First-principles data

WSiC<sub>2</sub> (space group P6<sub>3</sub>mc) by LDA -> density of electronic states g(E) within roughly 0.4 eV on either side of the Fermi level 0.453 states/eV per atom
delta-WN (space group P-6m2), tungsten-site niobium (NbW), site fraction 1/18 by LAK -> density of electronic states g(E) within roughly 0.4 eV on either side of the Fermi level 0.502 states/eV per atom
MoSeTe (space group Pm), Br substituting for Se (site 1 of 4), 1 in 8 by rev-vdW-DF2 -> density of electronic states g(E) within roughly 0.4 eV on either side of the Fermi level 0.349 states/eV per atom
NbWS3Se (space group P3m1), neutral S vacancy (site 3 of 3), 24-atom cell by optB88-vdW (remark: doubtful) -> density of electronic states g(E) within roughly 0.4 eV on either side of the Fermi level 0.435 states/eV per atom
MoRu<sub>3</sub>Cu<sub>2</sub> (space group P-6m2) by LDA -> density of electronic states g(E) within roughly 0.4 eV on either side of the Fermi level 1.049 states/eV per atom
BaGe<sub>5</sub> (space group Imma) by SCAN -> density of electronic states g(E) within roughly 0.4 eV on either side of the Fermi level 0.260 states/eV per atom
In<sub>2</sub>GaAs<sub>2</sub>Sb (space group P3m1), gallium-site zinc (ZnGa), site fraction 1/4 by PBEsol -> density of electronic states g(E) within roughly 0.4 eV on either side of the Fermi level 0.126 states/eV per atom
V3Co (space group Pm-3n), Ga substituting for Co, 25% Ga by LDA -> density of electronic states g(E) within roughly 0.4 eV on either side of the Fermi level 1.131 states/eV per atom
TiV<sub>3</sub>O<sub>8</sub> (space group C2/m), vanadium-site bismuth (Bi<sub>V</sub>) (site 2 of 2), site fraction 1/9 by PBE -> density of electronic states g(E) within roughly 0.4 eV on either side of the Fermi level 0.371 states/eV per atom, spin polarisation of the electronic states near the Fermi level 90.16 %, net spin magnetization integrated over the cell 6.994 Bohr magnetons, maximum spin magnetic moment on a single atom 1.043 Bohr magnetons
Li<sub>15</sub>Si<sub>4</sub> (space group I-43d), neutral native silicon interstitial (Si<sub>i</sub>), 38 atoms per supercell by PBEsol -> density of electronic states g(E) within roughly 0.4 eV on either side of the Fermi level 0.160 states/eV per atom
Pb<sub>2</sub>PF (space group R-3m), phosphorus-site sulfur (SP), dopant: S, 25% by PBE (remark: doubtful) -> density of electronic states g(E) within roughly 0.4 eV on either side of the Fermi level 0.199 states/eV per atom
Co3B (space group Pnma) by r2SCAN -> density of electronic states g(E) within roughly 0.4 eV on either side of the Fermi level 0.805 states/eV per atom, spin polarisation of the electronic states near the Fermi level -63.29 %, maximum spin magnetic moment on a single atom 1.481 Bohr magnetons [measured: ordered moment 1.116 μB (for Co, saturation magnetization)]
Nb<sub>2</sub>CSn MAX phase, tin-site arsenic (AsSn), site fraction 1/8 by PBEsol -> density of electronic states g(E) within roughly 0.4 eV on either side of the Fermi level 0.473 states/eV per atom
Cu3Sn (space group P63/mmc), In substituting for Sn, 1 in 6 by PBEsol -> density of electronic states g(E) within roughly 0.4 eV on either side of the Fermi level 0.281 states/eV per atom
dyscrasite (Ag<sub>3</sub>Sb) (space group Pmm2), silver-site magnesium (MgAg) (site 3 of 3), dopant: Mg, 4.17% by PBEsol -> density of electronic states g(E) within roughly 0.4 eV on either side of the Fermi level 0.286 states/eV per atom
Fe2CoPt2MnNi2 (space group C2/m) by PBE -> density of electronic states g(E) within roughly 0.4 eV on either side of the Fermi level 0.853 states/eV per atom, spin polarisation of the electronic states near the Fermi level -35.99 %, maximum spin magnetic moment on a single atom 3.168 Bohr magnetons, ΔE<sub>mix</sub> vs. C2/m Fe<sub>2</sub>CoPt<sub>2</sub>Ni<sub>3</sub> and C2/m Fe<sub>2</sub>CoPt<sub>2</sub>Mn<sub>3</sub> -54.66 meV atom⁻¹
TiSn<sub>3</sub>Se<sub>8</sub> (space group C2/m), selenium-site antimony (SbSe) (site 3 of 4), dopant: Sb, 12.5% by LAK -> density of electronic states g(E) within roughly 0.4 eV on either side of the Fermi level 0.224 states/eV per atom
TiTaVC<sub>3</sub> (space group I4mm) by PBEsol -> density of electronic states g(E) within roughly 0.4 eV on either side of the Fermi level 0.427 states/eV per atom
MgCo<sub>3</sub>O<sub>4</sub> (space group P2/m), cobalt-site nickel (NiCo) (site 1 of 2), site fraction 1/12 by PBEsol -> density of electronic states g(E) within roughly 0.4 eV on either side of the Fermi level 0.701 states/eV per atom, spin polarisation of the electronic states near the Fermi level -5.86 %, net spin magnetization integrated over the cell 0.670 Bohr magnetons, maximum spin magnetic moment on a single atom 2.347 Bohr magnetons
PdPtSTe (space group R3m) by r²SCAN+D3(BJ) -> density of electronic states g(E) within roughly 0.4 eV on either side of the Fermi level 0.512 states/eV per atom
WMo2Re2S10 (space group Cm) by PBE+D3(BJ) -> density of electronic states g(E) within roughly 0.4 eV on either side of the Fermi level 0.207 states/eV per atom
TiMo<sub>3</sub>S<sub>8</sub> (space group P-6m2), molybdenum-site niobium (NbMo) (site 2 of 2), dopant: Nb, 16.7% by LDA -> density of electronic states g(E) within roughly 0.4 eV on either side of the Fermi level 0.227 states/eV per atom
TaMoTe<sub>4</sub> (space group P-6m2), neutral antisite tantalum on the molybdenum sublattice (TaMo), 24 atoms per supercell by vdW-DF-C09 (remark: doubtful) -> density of electronic states g(E) within roughly 0.4 eV on either side of the Fermi level 0.578 states/eV per atom
HfTiN (space group Cmmm), hafnium-site lead (PbHf), dopant: Pb, 12.5% by r2SCAN -> density of electronic states g(E) within roughly 0.4 eV on either side of the Fermi level 0.482 states/eV per atom
Th3Tl5 (space group Cmcm), Au substituting for Tl (site 2 of 3), 1 in 20 by r2SCAN -> density of electronic states g(E) within roughly 0.4 eV on either side of the Fermi level 0.564 states/eV per atom
ordered Hf<sub>0.75</sub>Zr<sub>0.25</sub>N (space group Pm-3m) by PBEsol -> density of electronic states g(E) within roughly 0.4 eV on either side of the Fermi level 0.305 states/eV per atom, G<sub>VRH</sub> 168.0 GPa, Young's modulus (Voigt–Reuss–Hill average) 420.5 GPa, highest Γ-point phonon frequency of the simulation cell 528.2 1/cm, ΔE<sub>mix</sub> vs. Fm-3m HfN and Fm-3m ZrN 0.359 meV atom⁻¹, polycrystalline Poisson's ratio ν (Hill average) 0.251
TiSnS<sub>4</sub> (space group P2/m) by r²SCAN+rVV10 -> density of electronic states g(E) within roughly 0.4 eV on either side of the Fermi level 0.134 states/eV per atom
TaSiC2 (space group P63mc), neutral C vacancy (4-fold site), 32-atom cell by PBE -> density of electronic states g(E) within roughly 0.4 eV on either side of the Fermi level 0.308 states/eV per atom
GeSSe (space group P3m1), neutral sulfur vacancy (VS) (site 2 of 2), 24 atoms per supercell by LDA -> density of electronic states g(E) within roughly 0.4 eV on either side of the Fermi level 0.232 states/eV per atom
TiTa<sub>2</sub>NbC<sub>4</sub> (space group R3m), neutral niobium vacancy (VNb), 32 atoms per supercell by PBE -> density of electronic states g(E) within roughly 0.4 eV on either side of the Fermi level 0.281 states/eV per atom
TiMoWReS<sub>8</sub> (space group Pmm2) by PBE -> density of electronic states g(E) within roughly 0.4 eV on either side of the Fermi level 0.414 states/eV per atom
HfTiSi4 (space group P-1), Y substituting for Hf, 1 in 6 by PBE -> density of electronic states g(E) within roughly 0.4 eV on either side of the Fermi level 0.265 states/eV per atom